Within hybrid DFT (HSE06), orthorhombic BaCu2Se2 [#62] is found to have a theoretical band gap of 1.80 eV. As measured, it has a band gap of 1.8 eV (powder, 295 K, diffuse reflectance).

The (100) surface of orthorhombic LaNi2GeN [#63] (t_film = 3.7 Å) was studied in DFT-PBEsol, where its theoretical band gap equals 0.00 eV.

Within r2SCAN+SOC, tetragonal AuAgIn [#107] is found to have a theoretical band gap of 0.00 eV.

Within hybrid DFT (HSE06), orthorhombic ZrNbFe2AsP [#31] is found to have a theoretical band gap of 0.00 eV.

Within HISS+SOC, the (010) surface of monoclinic Ga4AlP4Sb [#8] (t_film = 5.9 Å) is found to have a theoretical band gap of 1.16 eV.

Within hybrid DFT (HSE06), the (101) surface of AmOCl [P4/nmm] (10.2 Å film) (remark: doubtful) is found to have a theoretical band gap of 2.03 eV.

A 2D sheet of rhombohedral CoO8Cl2 [#148] (1 layer thick) was studied in hybrid DFT (HSE06), where its theoretical band gap equals 4.93 eV.

trigonal lead diiodide (PbI2) [#156] was studied in HSE12, where its theoretical band gap equals 3.19 eV. As measured, PbI2 (hexagonal, P-3m1) has a band gap of 2.3 eV (300 K, direct).

Within HLE16, the (11-20) surface of trigonal InAl3As4 [#156] (t_film = 10.2 Å) is found to have a theoretical band gap of 1.97 eV.

Within hybrid DFT (HSE06), the (11-20) surface of HgZn4STe4 [R3m] (8.5 Å film) is found to have a theoretical band gap of 2.22 eV.

Within r2SCAN+D3(BJ), the (010) surface of Pt5PdGe2Si [Amm2] (22.8 Å film) is found to have a theoretical band gap of 0.00 eV.

trigonal SrSiVBiO8 [#143] was studied in GAM, where its theoretical band gap equals 1.39 eV.

Within r2SCAN+SOC, CaY2Cu6 [P6/mmm] is found to have a theoretical band gap of 0.00 eV.

The (010) surface of orthorhombic Ca2PtP [#38] (t_film = 8.6 Å) was studied in r2SCAN+SOC, where its theoretical band gap equals 0.00 eV.

orthorhombic Fe6Ga4Si5Ge3 [#38] was studied in optPBE-vdW, where its theoretical band gap equals 0.00 eV.

Within hybrid DFT (HSE06), the (100) surface of Zr2Co2Al [P4/mbm] (10.3 Å film) is found to have a theoretical band gap of 0.00 eV.

A (110) slab of LaY4Au5 (ca. 10 Å thick, outermost gold exchanged for nickel) was studied in HSEsol, where its theoretical band gap equals 0.00 eV.

Within hybrid DFT (HSE06), the (110) surface of cubic RhNiAl2 [#225] (t_film = 16.6 Å) is found to have a theoretical band gap of 0.00 eV.

Within HISS, trigonal cesium hexachlorostannate(IV) (Cs2SnCl6) [#164] is found to have a theoretical band gap of 4.80 eV. When Cs2SnCl6 (Fm-3m) is measured, the optical gap is 4.89 eV (powder, diffuse reflectance).

Within hybrid DFT (HSE06), the (10-10) surface of trigonal La3Bi2Se [#164] (t_film = 15.7 Å) is found to have a theoretical band gap of 0.00 eV.

A (100) slab of BaPdSn3 (thickness ≈ 10 Å) was studied in hybrid DFT (HSE06), where its theoretical band gap equals 0.00 eV.

Within r2SCAN+D3(BJ), Cs4Cu3AgO4 [Fmm2] is found to have a theoretical band gap of 1.33 eV.

The (100) surface of tetragonal TaAsO5 [#85] (t_film = 10.0 Å) was studied in hybrid DFT (HSE06), where its theoretical band gap equals 4.01 eV.

Within DFT-PBEsol, orthorhombic In2AlGa5Sb2As6 [#42] is found to have a theoretical band gap of 0.00 eV.

Within hybrid DFT (HSE06), a (110) slab of GaSnBi (ca. 12 Å thick, outermost gallium exchanged for aluminum) is found to have a theoretical band gap of 0.00 eV.

Within HISS, cubic HfRuCoAl [#216] is found to have a theoretical band gap of 0.84 eV.

A (101) film of YNi2Cu4 (about 8 Å thick (on the ordered crystal's own axes), with Pd for the outermost Cu) was studied in MS-PBEl, where its theoretical band gap equals 0.00 eV.

The (100) surface of InSbSe3 [Pnma] (5.0 Å film) was studied in HISS, where its theoretical band gap equals 1.26 eV. In the lab, bulk InSbSe3 (Pnma) shows a band gap of 0.92 eV (optical measurement).

A (11-20) slab of Zr4CSb2As (ca. 7 Å thick, outermost antimony exchanged for bismuth) was studied in DFT (r2SCAN), where its theoretical band gap equals 0.00 eV.

orthorhombic Ir4NiPd4 [#44] was studied in HSEsol, where its theoretical band gap equals 0.00 eV.

The (010) surface of monoclinic BaScAuS3 [#11] (t_film = 5.9 Å) was studied in DFT-PBEsol, where its theoretical band gap equals 1.04 eV.

Within DFT (r2SCAN), the (101) surface of tetragonal IrPtSn4 [#123] (t_film = 3.7 Å) is found to have a theoretical band gap of 0.00 eV.